## HfRhP (space group P-62m), lattice parameters set to TaRhP values
LDA results
density of states within about 0.2 eV of the Fermi level: 0.495 states/eV per atom

## InGaAl2N4 (space group R-3m)
RS-DDH results
calculated band gap: 3.45 eV

## CaIn2S4 (space group Fd-3m)
HSE06 results
calculated band gap: 2.75 eV
measured: optical gap 2.03 eV (powder, direct, hydrothermal microspheres, UV-Vis DRS Tauc plot)

## Cd3PBrI2 (space group Pm), +1.5% uniaxial deformation along [010], cell otherwise fixed
PBEsol results
lowest optical phonon at the zone centre (negative if imaginary): 24.35 cm⁻¹
mean electronic relative permittivity: 5.510
long-wavelength refractive index (mean over directions): 2.347

## InAl2PAs2 (space group Immm)
HSE06 results
density of states within about 0.2 eV of the Fermi level: 0.306 states/eV per atom

## Ag2FeSnS4 (space group Fmm2)
HSE06 results
calculated band gap: 1.75 eV

## hafnium(IV) telluride (space group P63mc), at 6 GPa
r2SCAN+D3(BJ) results
change in volume: -13.98 %

## palladium monotelluride (space group P42/mmc)
PBEsol results
density: 7.293 g/cm³
mean distance to the nearest neighbour: 2.598 Å
lattice constant a: 4.029 Å
lattice constant c: 6.564 Å
mean distance from the Pd site to its 4 nearest neighbours: 2.598 Å
measured: PdTe (kotulskite, nickeline type, P63/mmc): density 9.18 g/cm³

## CoIn (space group Pm-3m), lattice parameters set to RhIn values
r2SCAN results
remark: without LO-TO splitting
top optical phonon: 162 cm⁻¹

## LaBN2 (space group R-3m)
PBEsol results
volume: 16.4 Å³ per atom
measured: LaBN2 (P-1): volume 12.64 Å³/atom (diffraction)

## ordered ZrSe0.75S0.25 (space group I4mm)
PET-OMAD-S (machine-learned potential) results
transverse speed of sound in a polycrystal: 2.499 km/s
elastic Debye temperature: 309.5 K

## KBiTi2O6 (space group P4mm)
PBEsol results
lowest optical phonon at the zone centre (negative if imaginary): 65.32 cm⁻¹